Within PET-OMat-S (machine-learned potential), PtPdNi2 (No. 99) is found to have an elastic stiffness c44 of 105.7 GPa, a Poisson's ratio (Hill) of 0.338, a longitudinal sound velocity vl (polycrystalline) of 4.732 km s⁻¹, a shear sound speed (polycrystalline) of 2.340 km s⁻¹ and a Debye temperature ΘD from the average sound velocity of 331.0 K.
Within DFT (PBEsol), LiGaSiO4 (No. 12) (at 12 GPa) is found to have a softest optical mode frequency at q = 0 (negative if unstable) of 118.3 1/cm, a mean electronic dielectric constant ε∞ of 3.410 and a long-wavelength refractive index n∞ averaged over polarisation directions of 1.847.
Li6ZnO4 (No. 137) ((001) in-plane biaxial strain of +1.5%) was studied in RPBE, where its softest optical mode frequency at q = 0 (negative if unstable) equals 129.3 1/cm.
Within PET-OMat-S (machine-learned potential), Cs2PdAs2 (No. 63) is found to have a softest optical mode frequency at q = 0 (negative if unstable) of 31.91 1/cm.
NiVAs2 (Pmn21) was studied in r2SCAN meta-GGA, where its D(E) averaged from about 0.2 eV below to about 0.2 eV above EF equals 0.357 states/eV per atom, its spin polarization around the Fermi energy equals -57.96 % and its max. atomic spin moment ms equals 1.174 μB.
BaBPF10 (No. 189) was studied in DFT (PBE), where its mean atomic volume equals 15.5 Å³ per atom.
Mg2Cd3SeTe4 (No. 8) was studied in DFT (PBE), where its hole conductivity effective mass (directional harmonic mean) equals 0.510 mₑ.
SiSSe (No. 156) was studied in optB88-vdW, where its mean atomic volume equals 20.4 Å³ per atom.
Within r2SCAN+rVV10, CdH2O2 (P-3m1) is found to have a theoretical minimum direct energy gap of 2.584 eV.
Within DFT (PBEsol), Na2AlBC2 (No. 187) is found to have a mean atomic volume of 12.5 Å³ per atom.
Ca2Hg3Ge (No. 166) (under uniaxial strain of +3% in the [11-20] direction, other dimensions fixed) was studied in DFT (PBE), where its D(E) averaged from about 0.2 eV below to about 0.2 eV above EF equals 0.510 states/eV per atom, its strain-induced change in total energy equals 4.435 meV atom⁻¹ and its uniaxial stress (+ tensile, − compressive) equals 1.735 GPa.
A sheet of AlVTe4 (-1.6% biaxial strain in its plane) was studied in DFT (PBEsol), where its average nearest-neighbor distance ⟨dNN⟩ equals 2.702 angstrom, its geometric thickness (center to center of the outermost atoms) equals 3.557 angstrom, its shortest V nearest-neighbour distance equals 2.662 angstrom and its distance from V to its farthest first-shell neighbor equals 2.733 angstrom.
Within PW91, Fe3Co2Ni (No. 123) (+3% uniaxial deformation along [001]) (remark: doubtful: the average over energy may be far from the value at the Fermi level itself, and can even change the other way) is found to have a D(E) averaged from about 0.2 eV below to about 0.2 eV above EF of 1.042 states/eV per atom and a spin polarization around the Fermi energy of -72.91 %.
Within DFT (PBEsol), Al3As2Sb (No. 156) (remark: without LO-TO splitting) is found to have a highest-frequency Γ mode without LO–TO splitting of 368 1/cm.
Within rev-vdW-DF2, a 2D sheet of Hf2VS6 is found to have a work function of 6.01 eV.
Pt6GeSi2 (P31m) was studied in DFT (PBEsol), where its mean atomic volume equals 14.8 Å³ per atom.
L10 CoPt was studied in DFT (PBEsol), where its E_f equals -0.07 eV atom⁻¹.
Within PET-OMat-S (machine-learned potential), Heusler MnRh2Sn (Fm-3m) is found to have a mean atomic volume of 15.6 Å³ per atom. In experiments on it, the volume is 15.27 Å³/atom (diffraction).
Within PBE+D3(BJ), Cu2BiSbTe4 (No. 11) is found to have a crystal density of 7.039 g cm⁻³, an average nearest-neighbor distance ⟨dNN⟩ of 2.632 angstrom, a lattice parameter along the a axis of 6.839 angstrom, a unit cell dimension b of 4.312 angstrom, a length of lattice vector c of 15.49 angstrom and a lattice parameter β (conventional cell) of 90.28 °.
Within rVV10, Al2B2N3As (No. 25) is found to have a distance from As to its farthest first-shell neighbor of 2.017 angstrom.
Within mBJ, GaB2N2P (Amm2) is found to have a hole conductivity effective mass (directional harmonic mean) of 0.816 mₑ.
Within PBE+U, CaCoV2O7 (No. 4) is found to have an E_f of -2.36 eV atom⁻¹.
GaAlNAs (No. 25) (-1% uniaxial deformation along [001]) was studied in DFT (PBE), where its theoretical band-gap energy equals 0.00 eV.
Within r2SCAN meta-GGA, Ni (Fm-3m) is found to have a D(E) averaged from about 0.2 eV below to about 0.2 eV above EF of 1.267 states/eV per atom, an average vF of 3.455 10⁵ m/s, a spin polarization around the Fermi energy of -77.59 %, an isotropic shear modulus μ (Hill approximation) of 104.7 GPa, a polycrystalline Young's modulus (Hill) of 270.3 GPa and an elastic stiffness c11 of 303.7 GPa. When it is measured, the shear modulus is 75 GPa (fcc), the Young's modulus is 207 GPa (fcc, average) and the C11 is 245 GPa (fcc).
1T-SnSSe (ordered, space group P3m1, 50% unlike pairs) was studied in r2SCAN+D3(BJ) (remark: doubtful: it includes the strain energy of another functional's geometry), where its total energy with respect to the P3m1 configuration with 20% unlike-atom pairs equals 2.234 meV atom⁻¹.
Within DFT (PBEsol), PtBi2 (No. 164) (remark: doubtful: it includes the strain energy of another functional's geometry) is found to have an E_f of -0.20 eV atom⁻¹.
ordered Sc0.5Ga0.5N (No. 59) was studied in PET-MAD-S 1.6 (machine-learned potential), where its E_f equals -1.20 eV atom⁻¹.
Within optB88-vdW, TaPtTe4 (No. 10) (at 6 GPa) is found to have a mean atomic volume of 25.9 Å³ per atom.
CoNiPCl (No. 156) was studied in DFT-LDA, where its magnetic moment per atom equals 0.48 μB/atom.
Within DFT-LDA, MnWCoNi (Fmmm) (-1.5% biaxial strain in the (001) plane) is found to have a lattice parameter along the a axis of 4.867 angstrom, a unit cell dimension b of 7.229 angstrom, a length of lattice vector c of 10.01 angstrom, a crystal density of 13.44 g cm⁻³, an average nearest-neighbor distance ⟨dNN⟩ of 2.404 angstrom and a shortest W nearest-neighbour distance of 2.445 angstrom.
Within DFT-LDA, ZrSn4S10 (No. 164) is found to have an electron effective mass m* of 0.54 mₑ.
Within LAK, YInGaP3 (No. 12) is found to have a D(E) averaged from about 0.4 eV below to about 0.4 eV above EF of 0.218 states/eV per atom.